Calculated properties

When Al₃Fe₂Mn [P4/mmm, no. 123] (under 8 GPa) is calculated with HSE06, the calculated electronic band gap is 0.00 eV. When cubic CdO₂ [Pa3̄, no. 205] is calculated with PBEsol, the calculated electronic band gap is 1.27 eV. When SiS2 [C2221] is calculated with evGW0@r²SCAN, the calculated electronic band gap is 4.52 eV. We ran DD-r²SCANH on InPtTa [F4̄3m, no. 216] and found that its calculated electronic band gap is 1.43 eV. We ran HSE06 on CdKLiSe₂ [P3m1, no. 156] and found that its calculated electronic band gap is 2.07 eV. We ran HSE12 on C₂LiS₂ [C2/m, no. 12] and found that its calculated electronic band gap is 1.94 eV. We ran HSE06 on GaIn₃N₅Sc [R3m, no. 160] and found that its calculated electronic band gap is 1.41 eV. When C₃Ge₈Sn [Pmm2, no. 25] is calculated with HSEsol, the calculated electronic band gap is 0.00 eV. We ran HSE12s on BaRh2Sn [R-3m] (-1.5% uniaxial strain along [0001]) and found that its calculated electronic band gap is 0.00 eV. As measured, CaMoO4 (I41/a) has a band gap of 4.76 eV (single crystal, optical absorption edge). When powellite (CaMoO₄) is calculated with LDA, the calculated electronic band gap is 3.46 eV. We ran r²SCAN+SOC on Ti₅W₄ [P3̄m1, no. 164] (at the lattice parameters of V₅W₄) and found that its calculated electronic band gap is 0.00 eV. We ran HSE06 on AgF₆KTi [P312, no. 149] and found that its calculated electronic band gap is 4.89 eV. When Zr2Pd2LiAg [Amm2] is calculated with HSE06, the calculated electronic band gap is 0.00 eV. We ran HSE06 on SrCd5O6 [C2/m] and found that its calculated electronic band gap is 1.62 eV. We ran HSE06 on BaHMgP [P6₃mc, no. 186] ((0001) plane strained biaxially by -3%) and found that its calculated electronic band gap is 1.69 eV. When Cu2NiAl3 [P4/mmm] is calculated with mBEEF, the calculated electronic band gap is 0.00 eV. When GeO₈Ti₃ [Pmmm, no. 47] is calculated with r²SCANh, the calculated electronic band gap is 2.76 eV. When MgS [P42/mnm] (on the lattice of MgSe) is calculated with HSE06, the calculated electronic band gap is 3.82 eV. We ran LDA on MgIn2SiO6 [R-3] and found that its calculated electronic band gap is 2.15 eV. We ran HSE06 on double perovskite Ba₂O₆SbY [Fm3̄m, no. 225] and found that its calculated electronic band gap is 5.83 eV. We ran HSE06 on AlReSn [P4/nmm, no. 129] and found that its calculated electronic band gap is 0.67 eV. We ran DD-r²SCANH on AtCl₃ [Cmc2₁, no. 36] and found that its calculated electronic band gap is 2.77 eV. When Al₅As₃NP [Cm, no. 8] is calculated with HSE06, the calculated electronic band gap is 1.27 eV. We ran r²SCAN0 on ordered Sc₀.₇₅In₀.₂₅N [I4/mmm, no. 139] (-2% axial strain in the [001] direction) and found that its calculated electronic band gap is 2.64 eV.